defect chalcopyrite ZnGa2S4 / PBE0 / formation energy: -0.88 eV/atom
KAg2PS4 (space group I-42m) / r2SCANh / computed VBM–CBM gap: 2.28 eV; vs experimental value: band gap = 2.92 eV (powder, optical absorption edge)
BeSO4 (space group I-4) / revPBE+D3 / formation energy: -1.71 eV/atom; vs experimental value: formation enthalpy = -288.05 kcal/mol (α, 298 K)
LiNiPO4 (space group Pnma) / hybrid DFT (HSE06) (remark: the highest polar mode's) / zone-center transverse-optic mode frequency ωTO: 1159 cm^-1